At the CHGNet 0.3.0 (machine-learned potential) level, fcc aluminum shows a mean atomic volume of 16.5 A^3/atom. As measured, it has a volume of 16.41 Å³/atom (diffraction).
According to PBEsol, Al1 Ga2 In1 O6 in #8 has a mean atomic volume of 11.4 A^3/atom.
At the CHGNet 0.3.0 (machine-learned potential) level, K2SrSnBr6 in P4/m (at 4 GPa) shows a mean atomic volume of 32.8 A^3/atom.
According to PET-OMat-S (machine-learned potential), Ag2 In1 Sb1 in #123 has a mean atomic volume of 22.2 A^3/atom.
According to LAK, NbP in I41md has a mean atomic volume of 16.5 A^3/atom.
According to r2SCAN, AlTaO4 (aluminum tantalate) in #119 ((001) in-plane biaxial strain of -3%) has a mean atomic volume of 11.2 A^3/atom. Experiment gives unstrained AlTaO4 (C2/m) a volume of 11.73 Å³/atom (diffraction).
According to PBE, rhombohedral BiFeO3 in R3c (-3% biaxial strain in the (0001) plane) (remark: not the ground state) has a mean atomic volume of 11.9 A^3/atom. In the lab, unstrained BiFeO3 (R3c) shows a volume of 12.36 Å³/atom (296 K, diffraction).
According to PET-MAD-S 1.6 (machine-learned potential), La1 Sn1 Zn1 in #46 (remark: doubtful: it relaxed to a cell whose proportions differ from the given one's by over 8%) has a mean atomic volume of 26.3 A^3/atom.
According to r2SCAN, WMoN2 in Imm2 (+1% uniaxial strain along [100]) has a mean atomic volume of 10.2 A^3/atom.
According to rigid-ion Morse (force field), GeSi3O8 in C2 (-0.8% uniaxial strain along [010]) has a mean atomic volume of 14.3 A^3/atom.
At the r2SCAN level, delta1-molybdenum mononitride shows a mean atomic volume of 10.1 A^3/atom. Measurements on MoN (P63mc) find a volume of 10.01 Å³/atom (diffraction).
According to PBEsol, Hf1 Mo2 N6 Zr3 in #164 ((11-20) in-plane biaxial strain of -0.5%) has a mean atomic volume of 11.2 A^3/atom.
According to PBE+D3(BJ), Sb1 Sc1 Se1 Te2 in #11 ((001) in-plane biaxial strain of -1.5%) has a mean atomic volume of 28.3 A^3/atom.
At the PBE level, C2 Hf1 Ti1 in #65 shows a mean atomic volume of 12.2 A^3/atom.
At the PET-OMat-S (machine-learned potential) level, Cu1 P2 Sn1 in #122 shows a mean atomic volume of 21.6 A^3/atom.
According to PET-OMat-S (machine-learned potential), AlIn3N2As2 in Pm (-2.25% uniaxial strain along [100]) has a mean atomic volume of 19.6 A^3/atom.
At the r2SCAN level, Al2 As1 Sb1 in #160 shows a mean atomic volume of 26.1 A^3/atom.
At the PBE level, Ag2TaNbO6 in R-3 shows a mean atomic volume of 12.4 A^3/atom.
At the PBEsol level, B6 Co1 Fe2 Ni3 in #38 shows a mean atomic volume of 7.7 A^3/atom.
According to PBEsol, Ge3 P4 in #159 has a mean atomic volume of 21.3 A^3/atom.
At the PET-MAD-S 1.6 (machine-learned potential) level, Ba1 Pt1 Si3 in #107 shows a mean atomic volume of 19.7 A^3/atom.
According to r2SCAN+rVV10, AlB3N4 in C2/m has a mean atomic volume of 8.9 A^3/atom.
According to PW91, LaLuO3 (lanthanum lutetium oxide) in #156 ((0001) in-plane biaxial strain of +0.75%) has a mean atomic volume of 15.0 A^3/atom.
According to PET-OMAD-S+D3(BJ) (machine-learned potential), Al2 S1 Se1 in #156 ((0001) in-plane biaxial strain of +4.5%) has a mean atomic volume of 23.2 A^3/atom.